{"compound": "ordered GaP0.5As0.5", "space_group": "P-4m2, tetragonal", "system": "at the lattice parameters of Al2PAs", "method": "r²SCAN", "single-crystal elastic constant C33 [GPa]": 125.3, "single-crystal elastic constant C44 [GPa]": 65.03, "Poisson's ratio (Voigt–Reuss–Hill average)": 0.222, "v_L (polycrystal) [km s⁻¹]": 5.569, "speed of sound (shear waves, polycrystal) [km s⁻¹]": 3.328, "Debye temperature derived from elastic moduli [K]": 393.2}
{"compound": "WMoS2Se2", "space_group": "P3m1, trigonal", "method": "r2SCAN+rVV10", "calculated minimum direct band gap [eV]": 1.563, "lab value": "WMoS2Se2 (alloy, P63/mmc): optical gap = 1.74 eV (nanostructure, UV-Vis absorbance)"}
{"compound": "ordered WGe0.5Si1.5", "space_group": "I41md, tetragonal", "method": "MACE-MPA-0 (machine-learned potential)", "average volume per atom [Å³/atom]": 14}
{"compound": "B1 chromium mononitride", "method": "PBE", "remark": "not the ground state; doubtful", "Hill-averaged shear modulus G_H [GPa]": 112.1, "Young's modulus (Voigt–Reuss–Hill average) [GPa]": 286.3, "single-crystal elastic constant C11 [GPa]": 396.1, "single-crystal elastic constant C12 [GPa]": 122.9, "single-crystal elastic constant C44 [GPa]": 98.19, "Poisson's ratio (Voigt–Reuss–Hill average)": 0.277, "lab value": "Young's modulus = 400 GPa (B1-NaCl); CrN (Fm-3m): C11 = 540 GPa (film, X-ray diffraction strain analysis of a polycrystalline coating), Poisson's ratio = 0.22 (film)"}
{"compound": "Rh3Ni2Al2P", "space_group": "Pbam, orthorhombic", "method": "PBE", "net magnetization [μB per atom]": 0.0}
{"compound": "niobium oxide arsenate", "space_group": "P4/nmm, tetragonal", "method": "MACE-MPA-0+D3(BJ) (machine-learned potential)", "average volume per atom [Å³/atom]": 13}
{"compound": "TaWO4", "space_group": "Cmmm, orthorhombic", "system": "+2% biaxial strain parallel to (001)", "method": "PBE", "d_max from Ta to its first coordination shell [Å]": 2.093, "ε_⊥ (normal to the (001) plane) [%]": -1.313}
{"compound": "L12 TaCo3", "space_group": "Pm-3m", "method": "PBE", "average volume per atom [Å³/atom]": 12, "lab value": "volume = 12.36 Å³/atom (diffraction)"}